Simulation summary

Task: estimate the SevenNet-0 (machine-learned potential) result for tetragonal BaZn2GeAl (I4mm, no. 107) (remark: doubtful: it relaxed to a cell whose proportions differ from the given one's by over 8%).
Answer: lowest zone-centre optic mode frequency (negative when imaginary) 49.05 cm⁻¹

Task: estimate the GAM result for orthorhombic TiIr (Cmmm, no. 65) ((001) biaxial strain, ε = -1.5%).
Answer: lowest zone-centre optic mode frequency (negative when imaginary) 96.95 cm⁻¹

Task: estimate the DFT-r2SCAN result for monoclinic AgAlTe2O8 (C2/m, no. 12).
Answer: lowest zone-centre optic mode frequency (negative when imaginary) 58.45 cm⁻¹

Q: What does DFT-PBEsol give for KSbS2 (C2/c) (+0.75% uniaxial strain along [010])?
A: The lowest zone-centre optic mode frequency (negative when imaginary) is 53.58 cm⁻¹, the directionally averaged lattice thermal conductivity κ_L at 300 K is 1.285 W/mK and the orientation-averaged phonon thermal conductivity at 300 K for isotopically pure material is 1.288 W/mK.
As measured, unstrained KSbS2 (C2/c) has a thermal conductivity of 1.58 W/(m K) (300 K).

Task: estimate the MACE-MPA-0 (machine-learned potential) result for monoclinic Li3PSSe3 (Cm, no. 8).
Answer: lowest zone-centre optic mode frequency (negative when imaginary) 58.35 cm⁻¹

Task: estimate the HISS result for tetragonal MnTlAl2 (I4/mmm, no. 139) (remark: not the ground state).
Answer: lowest zone-centre optic mode frequency (negative when imaginary) 68.79 cm⁻¹

Q: What does DFT-HSE06 give for trigonal Na3HF2 (P-3m1, no. 164)?
A: The lowest zone-centre optic mode frequency (negative when imaginary) is 114.9 cm⁻¹.

Q: What does DFT-r2SCAN give for monoclinic ordered Cs0.5KRb0.5AuP (Pm, no. 6) ((001) biaxial strain, ε = +1%)?
A: The lowest zone-centre optic mode frequency (negative when imaginary) is 35.75 cm⁻¹.

Q: What does DFT-PBEsol give for trigonal ordered Mg0.5Cd0.5S0.5Se0.5 (P3m1, no. 156) (under 1.5 GPa)?
A: The lowest zone-centre optic mode frequency (negative when imaginary) is 44.13 cm⁻¹, the directionally averaged lattice thermal conductivity κ_L at 300 K is 7.598 W/mK, the basal-plane (⊥ c) lattice thermal conductivity at T = 300 K is 7.840 W/mK, the lattice thermal conductivity in the c direction at 300 K is 7.115 W/mK and the orientation-averaged phonon thermal conductivity at 300 K for isotopically pure material is 7.810 W/mK.

Task: estimate the MACE-MPA-0 (machine-learned potential) result for tetragonal Lu6Pb3O2 (I4/mmm, no. 139).
Answer: lowest zone-centre optic mode frequency (negative when imaginary) 32.42 cm⁻¹

Task: estimate the MACE-MPA-0 (machine-learned potential) result for triclinic ordered Si0.5Ge0.5O2 (P1, no. 1) (under 2 GPa).
Answer: lowest zone-centre optic mode frequency (negative when imaginary) 60.48 cm⁻¹

Q: What does DFT-r2SCAN give for Ca6SnS8 (Fm-3m)?
A: The lowest zone-centre optic mode frequency (negative when imaginary) is 100.8 cm⁻¹, the average electronic part of the relative permittivity is 4.675, the static refractive index n(0) averaged over directions is 2.162 and the linear birefringence (e-ray index minus o-ray index) is 0.000.

Task: estimate the DFT-PBEsol result for rhombohedral MoTiCN (R3m, no. 160) (under 7.5 GPa).
Answer: lowest zone-centre optic mode frequency (negative when imaginary) 178.0 cm⁻¹

Q: What does DFT-PBEsol give for monoclinic ordered BeHg0.5Zn0.5S2 (Cm, no. 8)?
A: The lowest zone-centre optic mode frequency (negative when imaginary) is 37.64 cm⁻¹, the average electronic part of the relative permittivity is 6.541 and the static refractive index n(0) averaged over directions is 2.558.

Task: estimate the DFT (LDA) result for monoclinic SbO2F (Cc, no. 9).
Answer: lowest zone-centre optic mode frequency (negative when imaginary) 145.4 cm⁻¹

Q: What does DFT-PBEsol give for perovskite potassium trifluorozincate (Pm-3m, no. 221) ((001) biaxial strain, ε = +3%)?
A: The lowest zone-centre optic mode frequency (negative when imaginary) is 101.0 cm⁻¹.

Q: What does rVV10 give for trigonal Sn2GeSSe5 (P3m1, no. 156)?
A: The lowest zone-centre optic mode frequency (negative when imaginary) is 19.08 cm⁻¹.

Q: What does r2SCAN+D3(BJ) give for orthorhombic AgNCO (Cmcm, no. 63) ((100) biaxial strain, ε = +1%)?
A: The lowest zone-centre optic mode frequency (negative when imaginary) is 24.96 cm⁻¹.

Q: What does DFT-PBEsol give for tetragonal RbIn2ClBr2 (I4/mmm, no. 139)?
A: The lowest zone-centre optic mode frequency (negative when imaginary) is 18.24 cm⁻¹, the average electronic part of the relative permittivity is 5.158 and the static refractive index n(0) averaged over directions is 2.271.

Q: What does DFT-r2SCAN give for monoclinic calcium indate (P21/m, no. 11)?
A: The lowest zone-centre optic mode frequency (negative when imaginary) is 87.35 cm⁻¹, the average electronic part of the relative permittivity is 3.795 and the static refractive index n(0) averaged over directions is 1.948.

Task: estimate the DFT-PBEsol result for Cu2ScAlSe4 (I-42m) (+0.5% biaxial strain in the (001) plane).
Answer: lowest zone-centre optic mode frequency (negative when imaginary) 46.33 cm⁻¹

Task: estimate the DFT-PBEsol result for monoclinic VAs4 (C2/c, no. 15).
Answer: lowest zone-centre optic mode frequency (negative when imaginary) 86.66 cm⁻¹

Q: What does DFT-r2SCAN give for orthorhombic Fe3PtB2 (Fmm2, no. 42) (keeping the Fe3NiB2 lattice)?
A: The lowest zone-centre optic mode frequency (negative when imaginary) is 88.39 cm⁻¹.

Task: estimate the rVV10 result for 1T-titanium diselenide (under uniaxial strain of +3.6% in the [11-20] direction, other dimensions fixed).
Answer: lowest zone-centre optic mode frequency (negative when imaginary) 102.9 cm⁻¹